Simulation summary

According to PET-OMat-S (machine-learned potential), Cu2ZnO4 (space group I41/amd) has a mean atomic volume of 11.6 Å³/atom.

According to LDA, YHBr2 (space group P6_3/mmc, No. 194) has a ΔH_f of -1.86 eV per atom.

At the PET-OMAD-S (machine-learned potential) level, InAl3N3As (space group Pm, No. 6) (16 GPa) shows a lowest ω_opt(Γ) (< 0 if imaginary) of 69.94 cm^-1.

At the HSE12s level, TiSiC2 (space group P-4m2, No. 115) ([001] axis strained uniaxially by +1%) shows a computed minimum direct band gap of 0.973 eV.

According to PBEsol, Cs5AuO2Te (space group P4/mmm, No. 123) (remark: doubtful) has a mean electronic dielectric constant ε_∞ of 3.821 and an isotropically averaged refractive index n(λ → ∞) of 1.955.

At the HSE06 level, CaNi2GaSi (space group I4mm) (remark: without LO-TO splitting) shows an ω_max(Γ) of 366 cm^-1.

According to HSEsol, Sc2N (space group R-3m, No. 166) has an incompressibility of 114 GPa.

According to HSEsol, NbCu2 (space group I4/mmm) (on the lattice of NbPt2) has a lowest ω_opt(Γ) (< 0 if imaginary) of 141.1 cm^-1.

At the r2SCAN level, ordered In0.5Al0.5Se (space group R3m, No. 160) shows a G_Hill of 28.50 GPa, an aggregate Young's modulus Y (VRH) of 71.71 GPa, a single-crystal elastic constant C11 of 94.94 GPa, a single-crystal elastic constant C12 of 32.92 GPa, a single-crystal elastic constant C13 of 24.64 GPa and a single-crystal elastic constant C33 of 91.26 GPa.

According to vdW-DF-cx, As4Se3 (space group R-3m, No. 166) has a mean atomic volume of 22.1 Å³/atom.

According to PET-OMAD-S (machine-learned potential), Al4SiC4 (space group P63mc) (remark: without LO-TO splitting) has an ω_max(Γ) of 863 cm^-1.

At the rVV10 level, ordered W0.75Mo0.25S0.5Se1.5 (space group P3m1, No. 156) (under biaxial strain of +1.5% in the (0001) plane) shows a lowest ω_opt(Γ) (< 0 if imaginary) of 15.23 cm^-1.

According to PBEsol, ordered Hf0.5Zr0.5Si (space group Amm2, No. 38) has a ΔH_f of -0.96 eV per atom.

According to r2SCAN, Ag3TaSSe3 (space group R3m, No. 160) has an a-axis length of 8.638 Å, a length of lattice vector c of 11.00 Å, a crystallographic density D_x of 5.421 g/cm^3 and a mean nearest-neighbor separation of 2.455 Å.

According to HSE06, ordered Mg0.25Cd0.25Zn0.5O (space group I-4m2, No. 119) (ε_biax = +3% in the (001) plane, all other strains zero) has a computed bandgap of 1.79 eV.

At the Stillinger-Weber (force field) level, wurtzite CdTe (space group P63mc) (-0.75% biaxial strain in the (11-20) plane) shows a mean atomic volume of 34.1 Å³/atom. Experiment gives unstrained CdTe (F-43m) a volume of 34.01 Å³/atom (diffraction).

At the optPBE-vdW level, ordered In0.25Ga0.75P0.75Sb0.25 (space group P3m1, No. 156) (under biaxial strain of -1.6% in the (11-20) plane) shows a total energy per atom referenced to zero strain of 5.060 meV/atom and a half-trace of the in-plane stress tensor (compression negative) of -2.043 GPa.

At the PBEsol level, HgInPTe (space group R3m, No. 160) (under biaxial strain of -1.5% in the (10-10) plane) (remark: without LO-TO splitting) shows an ω_max(Γ) of 295 cm^-1.

At the PBEsol level, ordered GaP0.2As0.2Sb0.6 (space group R3m, No. 160) ([11-20] axis strained uniaxially by +0.5%) shows a mean atomic volume of 25.7 Å³/atom.

At the WC level, NaLi2AuI4 (space group I-42m, No. 121) shows a m_e* of 0.34 m0.

At the HSE06 level, B20 RuGe (space group P213) shows a computed minimum direct band gap of 0.714 eV. Measurements on RuGe (P213) find a band gap of 0.15 eV (B20 cubic, ceramic, electrical resistivity).

According to HSE06, SiN2 (space group Pa-3) (+1% uniaxial strain along [110]) has a computed minimum direct band gap of 7.234 eV.

According to LDA, PdIn2 (space group Fm-3m, No. 225) has a single-crystal elastic constant C44 of 30.61 GPa, a Poisson's ratio (Hill) of 0.370, a v_L (polycrystal) of 3.946 km s⁻¹, a S-wave velocity of the polycrystalline material of 1.791 km s⁻¹ and a Debye temperature from elastic wave velocities of 219.0 K.

At the MACE-MPA-0 (machine-learned potential) level, AlGaSe5 (space group I-4, No. 82) shows a ΔH_f of -0.47 eV per atom.

At the r2SCAN+rVV10 level, Mg3ZnO4 (space group Pmmm) (at 12 GPa) shows a mean atomic volume of 8.8 Å³/atom.

At the r2SCAN level, Li2LaAlTe4 (space group P2/m, No. 10) shows an average nearest-neighbor distance at the 6-coordinate Al site of 2.920 Å.

According to HLE17, MgYGaO4 (space group Imma, No. 74) has a m_e* of 0.39 m0.

At the r2SCAN level, Zr2VB4 (space group Immm) (+2.4% biaxial strain in the (001) plane, other dimensions held) shows a mean nearest-neighbor separation of 2.062 Å, a minimum first-shell distance around B of 1.733 Å and a longest B bond length in the first coordination shell of 1.811 Å.

At the r2SCAN level, ordered Ga0.2In0.8P0.4As0.6 (space group Imm2, No. 44) shows a crystallographic density D_x of 5.174 g/cm^3, a mean nearest-neighbor separation of 2.549 Å, an a-axis length of 4.186 Å, a b of 4.196 Å, a length of lattice vector c of 29.81 Å and an average nearest-neighbor distance at the 4-coordinate In site of 2.599 Å.

According to optB86b-vdW, VNi (space group P4/mmm, No. 123) (remark: without LO-TO splitting) has an ω_max(Γ) of 281 cm^-1.

At the HSE06 level, Sc2GeMoO8 (space group I-4, No. 82) shows a crystallographic density D_x of 5.094 g/cm^3, a mean nearest-neighbor separation of 1.841 Å, an a-axis length of 4.891 Å, a length of lattice vector c of 10.54 Å and an average nearest-neighbor distance at the 8-coordinate Sc site of 2.222 Å.

According to PBEsol, ordered HgS0.25Se0.5Te0.25 (space group C2/m, No. 12) (cell parameters taken from Sn4SSe2Te) (remark: without LO-TO splitting) has an ω_max(Γ) of 161 cm^-1.